{"formula": "Ga₆S₇", "sg": "P3m1", "xc": "PBEsol", "atomic volume [Å^3/atom]": 21}
{"formula": "Na₂O₉ThTi₃", "sg": "P3̄c1", "xc": "r2SCAN", "atomic volume [Å^3/atom]": 11}
{"formula": "Rb2SnO2", "sg": "P21/m", "xc": "r2SCAN", "atomic volume [Å^3/atom]": 26, "measured": "Rb2SnO2 (P212121): volume 24.10 Å³/atom (diffraction)"}
{"formula": "Al₂PbS₄", "sg": "I422", "xc": "r2SCAN+rVV10", "atomic volume [Å^3/atom]": 23}
{"formula": "AsMn₂SeTl", "sg": "I4mm", "xc": "r2SCAN", "atomic volume [Å^3/atom]": 24}
{"formula": "sodium nickel trifluoride (NaNiF₃)", "sg": "Pm3̄m", "xc": "r2SCAN+U", "atomic volume [Å^3/atom]": 12, "measured": "NaNiF3 (Pnma): volume 11.42 Å³/atom (293 K, diffraction)"}
{"formula": "PtSr₂", "sg": "R3̄m", "xc": "r2SCAN", "atomic volume [Å^3/atom]": 39}
{"formula": "double perovskite MnNiO₆Tl₂", "xc": "HSE06", "atomic volume [Å^3/atom]": 11}
{"formula": "K₄Nb₃O₁₂Sb", "sg": "R3̄m", "case": "no spin", "xc": "r2SCAN", "atomic volume [Å^3/atom]": 13}
{"formula": "Bi₂ClLuO₄", "sg": "P4/mmm", "xc": "r2SCAN", "atomic volume [Å^3/atom]": 16, "measured": "volume 16.18 Å³/atom (diffraction)"}
{"formula": "tin(II) selenide (SnSe)", "sg": "Ama2", "xc": "r2SCAN+rVV10", "atomic volume [Å^3/atom]": 27, "measured": "SnSe (Fm-3m): volume 27.27 Å³/atom (diffraction)"}
{"formula": "Mg6PtAl2", "sg": "P-62m", "xc": "r2SCAN", "atomic volume [Å^3/atom]": 19}
{"formula": "Ca₄Ga₂HN₃", "sg": "P4mm", "xc": "r2SCAN+rVV10", "atomic volume [Å^3/atom]": 15}
{"formula": "BCl₂Hf₂", "sg": "R3̄m", "xc": "r2SCAN+rVV10", "atomic volume [Å^3/atom]": 19}
{"formula": "Bi₃O₆Y", "sg": "Ia3̄", "xc": "HSE06", "atomic volume [Å^3/atom]": 16}
{"formula": "PdPt₃S₄", "sg": "Pmmm", "xc": "r2SCAN", "atomic volume [Å^3/atom]": 19}